{"compound": "zinc-blende ZnSe", "space_group": "No. 216", "lab value": "volume = 22.76 Å³/atom (diffraction)", "method": "PET-OMAD-S+D3(BJ) (machine-learned potential)", "V/N [A^3/atom]": 21.7}
{"compound": "CaMn4O8", "space_group": "No. 166", "system": "-0.5% biaxial strain parallel to (0001)", "method": "DFT (PBEsol)", "V/N [A^3/atom]": 11.6}
{"compound": "Sb2S2Te", "space_group": "No. 139", "system": "at p = 1.5 GPa", "method": "PBE+D3(BJ)", "V/N [A^3/atom]": 24.0}
{"compound": "Ti2CO2", "space_group": "No. 119", "method": "DFT-LDA", "V/N [A^3/atom]": 11.9}
{"compound": "InBSb2", "space_group": "No. 160", "method": "DFT-LDA", "V/N [A^3/atom]": 25.0}
{"compound": "FeRuCo2Ni2", "space_group": "Pm", "system": "-1% uniaxial strain along [010]", "method": "PET-OMat-S (machine-learned potential)", "V/N [A^3/atom]": 11.4}
{"compound": "GaLu3O6", "space_group": "Cm", "method": "DFT (PBE)", "V/N [A^3/atom]": 13.8}
{"compound": "Cd4S3Se", "space_group": "No. 156", "system": "-1.5% biaxial strain parallel to (0001)", "method": "DFT (PBE)", "V/N [A^3/atom]": 26.5}
{"compound": "WO3", "space_group": "No. 113", "system": "at p = 8 GPa", "lab value": "WO3 (P21/c) at ambient pressure: volume = 13.22 Å³/atom (diffraction)", "method": "DFT (PBEsol)", "V/N [A^3/atom]": 13.3}
{"compound": "Rb4SrNi3F12", "space_group": "No. 166", "method": "PBE+U", "V/N [A^3/atom]": 17.2}
{"compound": "ScZnInO4", "space_group": "R3m", "system": "-2.4% uniaxial strain along [11-20]", "method": "SevenNet-l3i5+D3(BJ) (machine-learned potential)", "V/N [A^3/atom]": 12.7}
{"compound": "MgSn5O6", "space_group": "No. 99", "method": "r2SCAN+D3(BJ)", "V/N [A^3/atom]": 17.3}
{"compound": "Na2SO", "space_group": "No. 187", "system": "at p = 5 GPa", "method": "DFT (PBE)", "V/N [A^3/atom]": 15.8}
{"compound": "body-centered cubic Ni", "lab value": "Ni (Fm-3m): volume = 10.94 Å³/atom (diffraction)", "method": "DFT (PBE)", "V/N [A^3/atom]": 10.9}
{"compound": "Zr2NbN3", "space_group": "No. 164", "system": "-1% biaxial strain parallel to (0001)", "method": "DFT (PBEsol)", "V/N [A^3/atom]": 11.2}
{"compound": "Fe2Co2PdPtMnNi", "space_group": "R3m", "system": "at 6 GPa", "method": "MACE-MPA-0 (machine-learned potential)", "V/N [A^3/atom]": 12.5}
{"compound": "CdHg3Te4", "space_group": "P-43m", "method": "DFT-LDA", "V/N [A^3/atom]": 33.6}
{"compound": "SnSiO4", "space_group": "No. 65", "system": "[100] axis strained uniaxially by +0.5%", "method": "PBE+D3", "V/N [A^3/atom]": 10.3}
{"compound": "CaZrO3", "space_group": "No. 62", "lab value": "volume = 12.87 Å³/atom (diffraction)", "method": "MACE-MPA-0 (machine-learned potential)", "V/N [A^3/atom]": 13.4}
{"compound": "VTaGe2", "space_group": "No. 166", "method": "DFT (PBE)", "V/N [A^3/atom]": 17.1}
{"compound": "TaTi3Si4", "space_group": "No. 47", "system": "at p = 4.5 GPa", "method": "DFT (PBEsol)", "V/N [A^3/atom]": 14.1}
{"compound": "RbFeMo2O8", "space_group": "No. 164", "system": "[1-100] axis strained uniaxially by +1.5%", "method": "PET-OMat-S (machine-learned potential)", "V/N [A^3/atom]": 18.1}
{"compound": "TlInAsBr", "space_group": "No. 69", "system": "+2% biaxial strain parallel to (100)", "method": "DFT (PBE)", "V/N [A^3/atom]": 32.5}
{"compound": "SrSc2ZrO6", "space_group": "No. 155", "method": "DFT (PBEsol)", "V/N [A^3/atom]": 12.5}
{"compound": "ScAlIn2N4", "space_group": "No. 10", "system": "+1% biaxial strain parallel to (001)", "method": "DFT (PBEsol)", "V/N [A^3/atom]": 11.4}
{"compound": "AuAg3Sn4", "space_group": "No. 12", "method": "PET-OMat-S (machine-learned potential)", "remark": "doubtful: it relaxed to a cell whose proportions differ from the given one's by over 8%", "V/N [A^3/atom]": 24.0}
{"compound": "InGaAsSb", "space_group": "No. 25", "method": "PET-OMAD-S (machine-learned potential)", "V/N [A^3/atom]": 28.4}
{"compound": "GaAlN2", "space_group": "P3m1", "method": "SevenNet-l3i5+D3(BJ) (machine-learned potential)", "V/N [A^3/atom]": 10.9}
{"compound": "SrHfO3", "space_group": "No. 160", "method": "DFT-LDA", "V/N [A^3/atom]": 13.5}
{"compound": "TiO2", "space_group": "No. 180", "system": "+1% biaxial strain parallel to (10-10)", "lab value": "unstrained TiO2 (P42/mnm): volume = 10.41 Å³/atom (diffraction)", "method": "GFN1-xTB (tight binding)", "V/N [A^3/atom]": 17.2}
{"compound": "Ta3VO10", "space_group": "Pm", "method": "DFT (PBE)", "V/N [A^3/atom]": 13.7}
{"compound": "fluorite CdF2", "space_group": "No. 225", "system": "at p = 8 GPa", "lab value": "CdF2 (Fm-3m) at ambient pressure: volume = 13.03 Å³/atom (diffraction)", "method": "r2SCAN meta-GGA", "V/N [A^3/atom]": 12.4}